- KTaO3 [R-3]: revTPSS computed E_g (direct) 4.773 eV; vs measured: KTaO3 (Pm-3m): smallest direct gap 4.35 eV (single crystal, spectroscopic ellipsometry)
- orthorhombic titanium iron oxide TiFeO3 [Amm2]: SevenNet-0 (machine-learned potential) volume 12.3 Å³ per atom; vs measured: TiFeO3 (R-3): volume 10.53 Å³/atom (diffraction)
- sinoite (Si2N2O), -4.5% isotropic strain within the (010) plane: PBEsol frequency of the lowest Γ-point optical mode (negative values denote imaginary frequencies) 202.9 cm^-1, average lattice thermal conductivity at 300 K 67.75 W m-1 K-1, direction-averaged lattice contribution to the thermal conductivity at 300 K with every element isotopically pure 68.59 W m-1 K-1
- antiperovskite Sc3InN: AM05+U electronic DOS in a window of about ±0.2 eV centered on the Fermi energy 0.466 states/eV per atom
- YHBr2 [P63/mmc]: r²SCAN+D3(BJ) C13 6.67 GPa, C33 29.31 GPa, C44 6.66 GPa, Poisson's ratio (Hill) 0.242
- trigonal titanium tin tantalum selenide TiSnTaSe6 [P3m1]: r²SCAN+rVV10 frequency of the lowest Γ-point optical mode (negative values denote imaginary frequencies) 19.23 cm^-1
- TaZnNi [P63/mmc]: HISS frequency of the lowest Γ-point optical mode (negative values denote imaginary frequencies) 89.39 cm^-1
- rhombohedral Sn5Ge2Si3 [R3m]: PBEsol a-axis length 4.240 Å, c-axis lattice parameter 53.17 Å, D_calc 4.954 g/cm³, average nearest-neighbor distance 2.573 Å